Task: estimate the PET-MAD-S 1.6 (machine-learned potential) result for Ge2Si3 [C2/m, #12] (+2% biaxial strain in the (001) plane, other dimensions held).
Answer: energy relative to the unstrained cell 9.716 meV/atom and mean in-plane stress, positive in tension 3.509 GPa

Task: estimate the r2SCAN result for Hf2LaKO6 [Fm-3m, #225].
Answer: Poisson's ratio (Hill average) 0.260, longitudinal speed of sound in a polycrystal 6.484 km/s, transverse speed of sound in a polycrystal 3.691 km/s and elastic Debye temperature 508.3 K

Task: estimate the PBE result for Si2GeC [P63mc, #186] (+1.5% biaxial strain in the (0001) plane).
Answer: density of states at the Fermi level 0.176 states/eV per atom, energy relative to the unstrained cell 3.733 meV/atom and mean in-plane stress, positive in tension 2.873 GPa

Q: What does r2SCAN give for ScFeNd2O6 [P4/mmm, #123] (on the lattice of La2FeScO6)?
A: The density of states within about 0.2 eV of the Fermi level is 0.495 states/eV per atom and the spin polarisation near the Fermi level is 47.94 %.

Task: estimate the PBEsol result for cubic perovskite MgCsF3 (+3% uniaxial strain along [111]).
Answer: lattice constant a 4.208 Å, density 4.779 g/cm³, mean distance to the nearest neighbour 2.271 Å, shortest distance from Mg to its first shell of neighbours 2.104 Å, longest distance from Mg to its first shell of neighbours 2.104 Å and mean transverse strain -0.578 %

Q: What does r2SCAN give for TaLiF3 [P63/mmc, #194]?
A: The formation energy is -2.05 eV/atom.

Q: What does LDA give for Ni [Im-3m]?
A: The density of states within about 0.2 eV of the Fermi level is 1.888 states/eV per atom, the mean Fermi velocity is 2.586 10⁵ m/s, the spin polarisation near the Fermi level is -35.76 % and the largest spin moment on one atom is 0.405 μB.
Experimentally, Ni (Fm-3m) has an ordered moment of 0.62 μB (for Ni, neutron scattering).

Task: estimate the LDA result for zinc-blende SiGe (+1% biaxial strain in the (001) plane, other dimensions held).
Answer: energy relative to the unstrained cell 2.548 meV/atom and mean in-plane stress, positive in tension 1.912 GPa

Task: estimate the PBEsol result for ZnNiLa2O6 [R-3, #148] (-1.5% uniaxial strain along [0001]) (remark: doubtful).
Answer: mean electronic relative permittivity 10.11 and long-wavelength refractive index (mean over directions) 3.179

Q: What does PBEsol give for Li2AgPb [F-43m]?
A: The density of states within about 0.2 eV of the Fermi level is 0.262 states/eV per atom, the mean Fermi velocity is 10.31 10⁵ m/s, the shear modulus (Hill average) is 19.40 GPa, the Young's modulus (Hill average) is 51.16 GPa, the elastic constant C11 is 55.40 GPa and the elastic constant C12 is 42.85 GPa.

Q: What does PBE give for Ta2LuYO8 [P2, #3] (-3% uniaxial strain along [100])?
A: The volume is 12.7 Å³/atom.

Task: estimate the PBE result for Al2GaN3 [Cm, #8] (Cm order with 39% unlike pairs).
Answer: density 4.167 g/cm³, mean distance to the nearest neighbour 1.911 Å, lattice constant a 11.57 Å, lattice constant b 3.158 Å, lattice constant c 7.477 Å and β of the conventional cell 104.8 °